[perturbation theory (r²SCAN)] ZrPtSn (F4̄3m), temperature: 300, bands: hse06, carriers: holes, doping: 19: optical dielectric constant (AMSET input) = 15.6
[r²SCAN with the gap of HSE06, with independent particles] Ba(O₂)₃ (C2/c): 193 nm k value of the film = 0.35, n_film(193 nm) = 1.99
[r²SCAN] Ca₃Pd₃Al (Cmcm): modulus of rigidity (G) = 24.6 GPa, modulus of elasticity = 65.2 GPa
[r²SCAN] B₂₂P₄S₃ (R3̄m): crystallographic density Dx = 2.61 g/cc, formation energy with respect to competing phases = 46 meV per atom, cohesive energy Ec = 5.79 eV atom⁻¹
[Boltzmann equation in r²SCAN+rVV10] Au₂InAlTe₄ (I222), temperature: 300: average lattice thermal conductivity at room temperature from the Boltzmann transport equation with r2SCAN = 1.27 W/m·K, lattice thermal conductivity along the least conductive direction at room temperature (BTE, r2SCAN) = 0.65 W/m·K, ratio of maximum to minimum directional lattice thermal conductivity at room temperature from the Boltzmann transport equation with the r2SCAN functional = 2.53, average phonon broadening relative to mode frequency at room temperature from the BTE with the r2SCAN functional = 3.92 %, relative coherence contribution to the lattice thermal conductivity at room temperature (BTE, r2SCAN) = 4.38 %
[r²SCAN+rVV10] In₄Al (I4/m): calculated energy gap = 0.0 eV
[DD-r²SCANH with spin-orbit coupling] SbS2 (C2/m): difference between the lowest direct and fundamental band gaps (E_dir − Eg) in DD-r2SCANH = 0.31 eV
[r²SCAN+rVV10] MoTe₂ (P6₃/mmc), (0001) surface plane: surface energy σ = 0.2 J m-2
[HSE06] Li2TiO3 (R-3c): calculated energy gap = 4.0 eV
[Boltzmann equation in PET-OMat, on a structure that the potential relaxed and DFT didn't] CaDy₂Ta₂WN₆ (Cmcm), temperature: 300: κC/(κP + κC) at room temperature (phonon BTE, ML potential) = 0.66 %, MLIP-BTE ratio of four-phonon to total scattering for heat-conducting modes at room temperature = 5.2 %, κ-weighted median phonon MFP (MLIP, BTE, 300 K) = 85.5 nm, BTE-calculated a-axis lattice thermal conductivity κL at room temperature using a machine learning potential (MLP) = 21.69 W/m·K, κ_lat along the b axis at room temperature from the phonon Boltzmann equation with a machine-learned potential = 25.78 W/m·K, c-axis lattice thermal conductivity at room temperature from the Boltzmann transport equation with a machine-learned potential = 18.36 W/m·K
[r²SCAN] ScAsTe (Pnma): lattice thermal conductivity along the a axis at room temperature from the Boltzmann transport equation with r2SCAN = 4.34 W/m·K, r2SCAN lattice thermal conductivity κL in the b direction at room temperature from the phonon Boltzmann equation = 5.76 W/m·K, c-axis κ_lat at room temperature from first-principles Boltzmann transport (r²SCAN) = 3.39 W/m·K, r2SCAN BTE mean free path Λ50 at 50% thermal conductivity accumulation at room temperature = 27.4 nm, κL (avg., isotopically pure, 300 K, r2SCAN-BTE) = 4.55 W/m·K, four-phonon scattering fraction for heat-carrying modes at room temperature from the Boltzmann transport equation with r2SCAN = 4.1 %
[Boltzmann equation in PET-MAD, on a structure that the potential relaxed and DFT didn't] ZnO (P4₂/mnm), temperature: 300: κC/(κP + κC) at room temperature (phonon BTE, ML potential) = 0.68 %, MLIP-BTE ratio of four-phonon to total scattering for heat-conducting modes at room temperature = 10.9 %, κ-weighted median phonon MFP (MLIP, BTE, 300 K) = 107.2 nm, BTE-calculated a-axis lattice thermal conductivity κL at room temperature using a machine learning potential (MLP) = 26.25 W/m·K, κ_lat along the b axis at room temperature from the phonon Boltzmann equation with a machine-learned potential = 26.25 W/m·K, c-axis lattice thermal conductivity at room temperature from the Boltzmann transport equation with a machine-learned potential = 33.49 W/m·K; vs lab value: ZnO (P63mc): thermal conductivity = 55 W/(m K) (along c, 295 K, time-domain thermoreflectance); ZnO (wurtzite, P63mc): thermal conductivity = 60 W/(m K) (in the basal plane)
[r²SCAN, with independent particles] Hf2CN (R-3m), gap: HSE06, wavelength: 220, period: 114, width: 34, height: 171: n_film(220 nm) = 2.71, 220 nm k value of the film = 1.41
[PBEsol] Y₃AlSi₅ (P6̄2m): formation energy per atom = -0.6 eV atom⁻¹
[r²SCAN] Cs₂Hg₁₅Cd₂ (R3̄m): ωp,mid/ωp,max (principal values) = 0.88, solar absorptance αs (flat surface) = 41 %, daylight transmittance at a film thickness of 10 nm = 19 %, Q_LSP (−ε′/ε″) at 633 nm = 0.08, optical reflectivity at a wavelength of 633 nm = 59 %, reflectivity difference ΔR between polarisations at λ = 633 nm = 12 points
[r²SCAN, of the electrons alone, at long wavelengths] Mg₃ZnO₄ (Pm3̄m): linear birefringence = 0.000, real part of the refractive index = 1.853
[r²SCAN] ZnAs₂ (C2/c), (101̄) surface plane: surface energy σ = 0.6 J m-2
[r²SCAN] Cs₂Zn₃Se₄ (Ibam): electron band mass = 0.23 m₀
[the Boltzmann equation for a metal (r²SCAN, scaled by Ziman's formula, with PBEsol's spin-orbit correction)] Lu3SiSe2 (P-3m1), spin-orbit: if heavy: ρph(77 K) from Ziman's formula (r2SCAN, with any SOC correction) = 4.72 uOhm cm
[perturbation theory (r²SCAN)] InSe (Pnnm), temperature: 600, bands: hse06, carriers: electrons, doping: 19: optical dielectric constant (AMSET input) = 10.7
[r²SCAN] In₁₆O₁₇ (Cm): crystallographic density Dx = 5.90 g/cc, formation energy with respect to competing phases = 45 meV per atom, cohesive energy Ec = 4.17 eV atom⁻¹
[r²SCAN's bands fitted to HSE06's (with spin-orbit coupling)] stannite Cu₂HgGeS₄ (I4̄2m): SOC-included HSE06 gap of the input bands = 1.09 eV
[r²SCAN+rVV10] Ca2PtInGaAs3 (P3m1), (10-13) surface: surface energy σ = 0.8 J m-2
[r²SCAN] CoIr₂Se₄ (Fd3̄m), temperature: 300: four-phonon scattering fraction for heat-carrying modes at room temperature from the Boltzmann transport equation with r2SCAN = 4.0 %, r2SCAN BTE mean free path Λ50 at 50% thermal conductivity accumulation at room temperature = 155.4 nm